According to hybrid DFT (HSE06), radium nickel hydride (RaNiH6) (space group R-3m) has a calculated direct band gap of 3.60 eV, a calculated SOC-corrected band gap of 3.41 eV and a calculated min. direct gap (incl. SOC) of 3.54 eV.

According to hybrid DFT (HSE06), C14H10O4S2 (space group C2/c) has a calculated direct band gap of 3.25 eV and a calculated SOC-corrected band gap of 3.25 eV.

At the hybrid DFT (HSE06) level, CsBePaS4 (space group P21/m) shows a calculated direct band gap of 2.05 eV, a calculated SOC-corrected band gap of 1.85 eV and a calculated min. direct gap (incl. SOC) of 1.85 eV.

At the DFT (r2SCAN) level, strontium gallium zirconium oxide (Sr3Ga2ZrO8) (space group P-3m1) shows a calculated direct band gap of 4.24 eV.

According to hybrid DFT (HSE06), cesium gold bismuth arsenide (Cs4Au2BiAs) (space group Amm2) has a calculated direct band gap of 1.68 eV, a calculated SOC-corrected band gap of 1.41 eV and a calculated min. direct gap (incl. SOC) of 1.57 eV.

At the hybrid DFT (HSE06) level, DyCo(CN)6·4H2O (space group Cmcm) (remark: 4f levels left out) shows a calculated direct band gap of 6.82 eV.

At the hybrid DFT (HSE06) level, magnesium tin fluoride (MgSnF4) (space group C2/c) shows a calculated direct band gap of 4.58 eV, a calculated SOC-corrected band gap of 4.52 eV and a calculated min. direct gap (incl. SOC) of 4.54 eV.

At the hybrid DFT (HSE06) level, RbCrO3Cl (space group P21/c) shows a calculated direct band gap of 4.40 eV and a calculated SOC-corrected band gap of 4.39 eV.

According to hybrid DFT (HSE06), BaCa(CO3)2 (space group P21/m) has a calculated direct band gap of 6.77 eV and a calculated SOC-corrected band gap of 6.72 eV.

According to hybrid DFT (HSE06), CsAlSi3O8 (space group P-1) has a calculated direct band gap of 6.93 eV and a calculated SOC-corrected band gap of 6.86 eV.

At the GW (G0W0@r2SCAN) level, ordered Mg0.5Hg0.5Te (space group P3m1) shows a calculated direct band gap of 1.17 eV, a quasiparticle weight at the valence band maximum of 0.73, a QP weight at the CBM of 0.76, a calculated SOC-corrected band gap of 0.94 eV and a calculated min. direct gap (incl. SOC) of 0.94 eV.

According to GW (G0W0@r2SCAN), Sr2Ca2P2O (space group I4/mmm) has a calculated direct band gap of 2.43 eV, a quasiparticle weight at the valence band maximum of 0.76, a QP weight at the CBM of 0.79, a calculated SOC-corrected band gap of 2.40 eV and a calculated min. direct gap (incl. SOC) of 2.40 eV.

According to hybrid DFT (HSE06), copper indium zirconium sulfide (CuInZrS3) (space group P21/m) has a calculated direct band gap of 1.09 eV and a calculated SOC-corrected band gap of 1.04 eV.

At the DFT (r2SCAN) level, potassium zinc hydride (K2ZnH4) (space group Pnma) shows a calculated direct band gap of 4.70 eV.

At the hybrid DFT (HSE06) level, lithium protactinium sulfide (Li3PaS4) (space group P2/c) shows a calculated direct band gap of 2.83 eV, a calculated SOC-corrected band gap of 2.68 eV and a calculated min. direct gap (incl. SOC) of 2.73 eV.

At the hybrid DFT (HSE06) level, Ag2TeCl6 (space group R-3) shows a calculated direct band gap of 3.56 eV, a calculated SOC-corrected band gap of 3.14 eV and a calculated min. direct gap (incl. SOC) of 3.30 eV.

According to hybrid DFT (HSE06), magnesium scandium sulfide (MgSc2S4) (space group Fd-3m) has a calculated direct band gap of 2.63 eV and a calculated SOC-corrected band gap of 2.60 eV. As measured, it has a band gap of 3.0 eV (powder, 300 K, optical).

According to hybrid DFT (HSE06), Cs3Ca2PaO6 (space group C2/m) has a calculated direct band gap of 4.23 eV, a calculated SOC-corrected band gap of 3.94 eV and a calculated min. direct gap (incl. SOC) of 3.95 eV.

According to hybrid DFT (HSE06), Na3NdTb2S6 (space group C2/m) (remark: 4f levels left out) has a calculated direct band gap of 3.48 eV.

According to hybrid DFT (HSE06), C13H19ClGeN2 (space group P-1) has a calculated direct band gap of 2.86 eV and a calculated SOC-corrected band gap of 2.86 eV.

At the hybrid DFT (HSE06) level, CsBaAsS4 (space group Pnma) shows a calculated direct band gap of 2.75 eV and a calculated SOC-corrected band gap of 2.76 eV. As measured, CsBaAsS4 (Pnma) has a smallest direct gap of 2.97 eV (orthorhombic, TlEuPS4 type, powder, 300 K, UV-vis diffuse reflectance) and a band gap of 2.91 eV (orthorhombic, TlEuPS4 type, powder, 300 K, UV-vis diffuse reflectance).

At the hybrid DFT (HSE06) level, Ga4GeS7 (space group Pc) shows a calculated direct band gap of 3.32 eV and a calculated SOC-corrected band gap of 3.26 eV.

According to hybrid DFT (HSE06), NiP2O7 (space group P-1) has a calculated direct band gap of 2.08 eV and a calculated SOC-corrected band gap of 1.99 eV.

At the hybrid DFT (HSE06) level, yttrium indium chloride (YInCl4) (space group C2/c) shows a calculated direct band gap of 4.21 eV and a calculated SOC-corrected band gap of 4.11 eV.